| Crystal | Space group | Case | experimental value | Functional | Remark | Result |
|---|---|---|---|---|---|---|
| Sr$_{5}$Zn$_{2}$(0 0 1) surface | C2/c | t$_{film}$ = 8.1 Å | - | r2SCAN | - | DOS within ~0.2 eV of E$_{F}$ 1.032 states/eV per atom |
| Mo$_{2}$NbW$_{3}$ | P4/mmm | vanadium-for-W substitution (next to 8 W), sublattice concentration 1/12 | - | SOGGA | doubtful: it includes the strain energy of another functional's geometry | ΔE$_{sub}$ -0.29 eV |
| InMg$_{2}$MoO$_{6}$ | R3 | Be-for-Mg substitution (site 1 of 2), sublattice concentration 1/8 | - | r2SCAN | - | cell spin magnetic moment 4 μ_B; maximum site-projected spin moment 0.606 μ_B |
| Ba$_{3}$Cu$_{2}$Si$_{4}$ | C2/m | neutral Si monovacancy (next to 2 Cu and 1 Si), 27-atom cell, μ$_{i}$ = μ$_{i}$(pure element) | - | MS1 | doubtful: it includes the strain energy of another functional's geometry | formation enthalpy 1.26 eV |
| Ag$_{3}$Al$_{7}$(1 1 0) surface | C2/m | t$_{film}$ = 8.7 Å | - | HSEsol | - | theoretical band gap 0.00 eV |
| half-Heusler NiSbSc(1 1 0) surface | F-43m | t$_{film}$ = 12.8 Å | - | LAK | - | electron affinity 3.69 eV |
| MgPd$_{2}$Sc$_{3}$ | P4/mmm | - | - | LDA | doubtful: it includes the strain energy of another functional's geometry | formation energy per atom -0.59 eV atom⁻¹ |
| Li$_{3}$NbO$_{4}$(1 0 0) surface | I4/mmm | t$_{film}$ = 8.2 Å | - | optB88-vdW | - | valence band maximum below the vacuum level 6.53 eV |
| InOY$_{2}$Zr | P4/mmm | - | - | OFR2 | - | DOS within ~0.4 eV of E$_{F}$ 0.696 states/eV per atom |
| Al$_{5}$Ru$_{6}$W(0 1 0) surface | Cmmm | t$_{film}$ = 6.3 Å | - | HSE06 | - | theoretical band gap 0.00 eV |
| AgGa$_{3}$Ge$_{4}$Sr$_{2}$ | P-4m2 | neutral native Ga interstitial, 30 atoms per supercell | - | HSE06 | - | DOS within ~0.4 eV of E$_{F}$ 0.234 states/eV per atom |
| Ge$_{3}$SnTe$_{4}$ | R3m | Al-for-Ge substitution, sublattice concentration 1/12 | - | r2SCAN | - | lattice parameter a 8.502 Å; length of lattice vector c 11.31 Å; average nearest-neighbor distance at the 6-coordinate dopant site 3.029 Å; per-atom volume change ΔV/V$_{0}$ -0.785 % |
| In$_{3}$Mg$_{2}$Pd$_{2}$(1 0 0) surface | C2/m | t$_{film}$ = 9.1 Å | - | PBEsol | - | DOS within ~0.2 eV of E$_{F}$ 0.410 states/eV per atom |
| GaKPo$_{2}$ | I4/mcm | - | - | PBEsol | - | formation energy per atom -0.48 eV atom⁻¹ |
| NiPd$_{2}$Te$_{2}$(0 1 0) surface | Ibam | t$_{film}$ = 22.5 Å | - | r2SCAN | - | work function Φ 4.60 eV |
| PbGeO3 | Pm-3m | - | PbGeO3 (R-3): volume = 17.08 Å³/atom (293 K, diffraction) | vdW-DF | - | average volume per atom 12.7 Å³/atom |
| AgGa$_{2}$NaTe$_{4}$ | I-42m | - | - | LDA | - | formation energy per atom -0.30 eV atom⁻¹ |
| CaY3Ag4 | P4/mmm | neutral C interstitial, 32-atom cell | - | r2SCAN | - | max. displacement of host atoms 0.361 Å |
| Al$_{2}$C$_{4}$Ta$_{3}$Zr$_{3}$ | P3m1 | - | - | r2SCAN | - | lattice parameter a 3.211 Å; length of lattice vector c 19.36 Å |
| InSnI3 | Cmcm | Te substituting for I (site 2 of 2), 1 in 18 | - | LDA | doubtful: it includes the strain energy of another functional's geometry | ΔE$_{sub}$ 1.52 eV |
| AgCuSr | P-6m2 | - | - | mBEEF | - | DOS within ~0.2 eV of E$_{F}$ 0.358 states/eV per atom; average Fermi velocity 7.776 10⁵ m/s |
| BeCdSe$_{2}$(1 0 0) surface | Pmn2$_{1}$ | t$_{film}$ = 11.7 Å | - | mTASK | - | theoretical lowest direct band-gap energy E$_{dir}$ 3.578 eV |
| Fe3O4 | I41/amd | Si substituting for Fe (4-fold site), 1 in 12 | - | PBEsol | - | spin polarisation in the vicinity of the Fermi level -40.30 %; cell spin magnetic moment 41.78 μ_B; maximum site-projected spin moment 3.743 μ_B |
| Ba$_{11}$Ga$_{4}$SrZn$_{12}$ | P1 | - | - | r2SCAN | - | lattice parameter a 6.185 Å; b-axis length 9.531 Å; length of lattice vector c 15.15 Å |